Computed values

compound  symmetry  system  functional  remark  result  measured
LuAlCl<sub>6</sub>  #5  -  r²SCAN0  -  computed band gap 7.31 eV  -
GaCu<sub>3</sub>  #221  -  PET-OMAD-S (machine-learned potential)  -  volume 12.0 Å³ per atom  -
MnCo<sub>2</sub>Ge  #225  pressure: 7.5 GPa  r2SCAN  without LO-TO splitting  highest zone-center phonon 300 cm⁻¹  -
RbKO2  C2/c  +1.5% uniaxial strain along [001]  PBEsol  -  energy relative to the unstrained cell 0.449 meV/atom; uniaxial stress, positive in tension 0.484 GPa  -
Mg2ZnN2  I4/mmm  +2% uniaxial strain along [100]  PBEsol  -  computed band gap 0.29 eV  -
Sr<sub>2</sub>In<sub>2</sub>PAs  #187  with the lattice vectors of Sr<sub>2</sub>Au<sub>2</sub>PAs  HSE12+SOC  -  computed band gap 0.00 eV  -
Sn<sub>2</sub>CSi<sub>5</sub>  #35  -  PET-OMAD-S (machine-learned potential)  -  shear modulus (Hill average) 44.82 GPa; Young's modulus (Hill average) 114.8 GPa; Poisson's ratio (Hill average) 0.281; Vickers hardness (empirical estimate) 6.768 GPa; longitudinal speed of sound in a polycrystal 6.058 km/s; transverse speed of sound in a polycrystal 3.344 km/s  -
Tl<sub>3</sub>PO<sub>4</sub>  #173  -  MACE-MPA-0 (machine-learned potential)  -  volume 22.4 Å³ per atom  -
RuAl<sub>5</sub>  #189  -  r2SCAN  -  phonon-limited resistivity at 300 K 36.2 μΩ cm  -
ordered AgBr<sub>0.25</sub>Cl<sub>0.75</sub>  #38  -  PBEsol  -  formation energy -0.38 eV per atom  -
Al3 Ga1 In1 Sb5  Imm2  -  PET-OMat-S (machine-learned potential)  -  shear modulus (Hill average) 25.16 GPa; Young's modulus (Hill average) 63.51 GPa; Poisson's ratio (Hill average) 0.262; Vickers hardness (empirical estimate) 3.799 GPa; longitudinal speed of sound in a polycrystal 4.106 km/s; transverse speed of sound in a polycrystal 2.331 km/s  -
Cu<sub>2</sub>ZnSiS<sub>3</sub>Te  #8  -  r2SCAN  -  volume 19.8 Å³ per atom  -
chalcopyrite AgInSe<sub>2</sub>  -  -  HISS  -  computed band gap 1.42 eV  band gap = 1.24 eV (chalcopyrite)
Sc<sub>2</sub>HfN  #71  -  PBEsol  -  lowest optical phonon at the zone centre (negative if imaginary) 159.2 cm⁻¹  -
CoCuTi<sub>2</sub>  #44  with the lattice vectors of CoCuAl<sub>2</sub>  PBEsol+SOC  -  computed band gap 0.00 eV  -
Zn5Se4Te  I-4m2  -1% biaxial strain in the (100) plane  HSE06  -  computed smallest direct gap 1.998 eV; energy relative to the unstrained cell 1.717 meV/atom; mean in-plane stress, positive in tension -1.141 GPa  -
CV<sub>2</sub>  #164  -  MACE-MPA-0 (machine-learned potential)  -  volume 10.9 Å³ per atom  CV2 (Pbcn): volume = 10.99 Å³/atom (diffraction)
cubic ZnO<sub>2</sub>  -  -4.5% biaxial strain in (001), no Poisson relaxation  HSE06  -  computed band gap 4.55 eV  ZnO2 (Pa-3): band gap = 4.5 eV (nanostructure, optical measurement)
BaFe<sub>2</sub>Si<sub>2</sub>N  #139  -  HSE06  doubtful  bulk modulus 62 GPa  -
Ti<sub>2</sub>Nb  #139  -  WC  -  volume 16.9 Å³ per atom  -
V2Pd  P4/nmm  -  SCAN+rVV10  -  formation energy -0.23 eV per atom  -
Tl<sub>2</sub>AgRhH<sub>6</sub>  #164  -  PBEsol  -  hole mass (harmonic mean over directions) 0.723 m_e  -
Hf<sub>2</sub>VS<sub>3</sub>Se<sub>3</sub>  #156  -  PBEsol+SOC  -  largest spin moment on one atom 1.279 μB; largest orbital moment on one atom, in size 0.023 μB  -
SiCl<sub>3</sub>  #148  pressure: 2 GPa  rVV10  -  volume 24.8 Å³ per atom  -
Na<sub>2</sub>BiInTe<sub>4</sub>  #10  -  r²SCAN+rVV10+SOC  -  formation energy -0.63 eV per atom  -
Zr2SSeTe2  P3m1  +1.6% uniaxial strain along [11-20], other dimensions held  TM  -  computed band gap 0.00 eV  -
BaRh<sub>2</sub>Zn  #166  -  PBEsol  doubtful  Drude plasma energy (along c) 1.214 eV  -
Ti<sub>3</sub>AlC<sub>2</sub>N<sub>2</sub>  #156  -  r2SCAN  -  phonon-limited resistivity at 300 K 28.9 μΩ cm  -
Co<sub>4</sub>Al<sub>3</sub>Ge  #47  -  r2SCAN  -  density of states within about 0.4 eV of the Fermi level 0.383 states/eV per atom; spin polarisation near the Fermi level 46.15 %; largest spin moment on one atom 0.643 μB  -
VMoAs<sub>2</sub>  #164  -  r2SCAN  -  formation energy -0.40 eV per atom  -
PtNiCoAl3  P4mm  -  PBEsol  -  volume 12.4 Å³ per atom  -
TiPt<sub>2</sub>S<sub>2</sub>Se<sub>4</sub>  #156  -1.5% biaxial strain in (0001), no Poisson relaxation  r²SCAN+D3(BJ)  -  mean distance to the nearest neighbour 2.460 Å; shortest distance from Ti to its first shell of neighbours 2.433 Å; longest distance from Ti to its first shell of neighbours 2.574 Å  -